r2SCAN with HSE06 band edges run on orthorhombic BaNdGaO4 [#19], Ga antisite on the Nd site (Ga_Nd) finished: number of unpaired spins in the +3 charge state (4f electrons not counted) = 1, number of unpaired spins in the +2 charge state (4f electrons not counted) = 0.00, number of unpaired spins in the +1 charge state (4f electrons not counted) = 1, number of unpaired spins in the 0 charge state (4f electrons not counted) = 0.00, number of unpaired spins in the -2 charge state (4f electrons not counted) = 0.00
r2SCAN run on double perovskite Sr2YNbO6 finished: formation enthalpy = -3.4 eV/atom
r2SCAN run on monoclinic Mn3FeB4 (001) [#6], outermost layer Mn, subsurface B, B, Mn and Fe and, on the other side, outermost layer Mn, subsurface B, B and Fe finished: average surface energy = 2.99 J/m2, mean surface stress (f_xx + f_yy)/2 (tension positive) = -0.1 N/m
r2SCAN+U run on rutile-type MnF2 finished: volume = 13 Å3/atom; vs expt.: volume = 13.11 Å³/atom (diffraction)